According to DFT (LDA), CaAgSeCl (R-3m) (+3% biaxial strain in the (0001) plane) has a calculated bandgap of 1.53 eV. According to DSH, HgZn4SeTe4 (Cm) (+0.75% biaxial strain in the (001) plane) has a calculated bandgap of 1.61 eV. According to DFT-PBEsol, HfCu2Zn (P4/mmm) has a calculated bandgap of 0.00 eV. According to DFT-HSE06, SrZn2N2 (P-3m1) has a calculated bandgap of 1.67 eV. When SrZn2N2 (P-3m1) is measured, the band gap is 1.6 eV (powder). At the DFT-r2SCAN level, monoclinic MgMn3OTe3 (C2, #5) shows a calculated bandgap of 0.35 eV. According to DFT-HSE06, orthorhombic Au2SnSSe2 (Cmc2_1, #36) has a calculated bandgap of 1.89 eV. According to HISS, hexagonal SrAgSi (P6_3/mmc, #194) (on the lattice of SrCuSi) has a calculated bandgap of 0.00 eV. At the HSEsol level, monoclinic In6P3SbAs2 (Cm, #8) shows a calculated bandgap of 0.32 eV. According to mTASK, 2H-WSe2 (P6_3/mmc, #194) (at 1.5 GPa) has a calculated bandgap of 1.36 eV. As measured, WSe2 (2H, P63/mmc) at ambient pressure has a band gap of 1.2 eV. At the HSE12s level, RaAuSeF (P4/nmm) (on the lattice of RaAuSF) shows a calculated bandgap of 1.26 eV. According to LDA (VWN), tetragonal WPd3 (I4/mmm, #139) (at 2.5 GPa) has a calculated bandgap of 0.00 eV. At the vdW-DF2 level, tetragonal HfZrV2Ge2 (P4mm, #99) shows a calculated bandgap of 0.00 eV.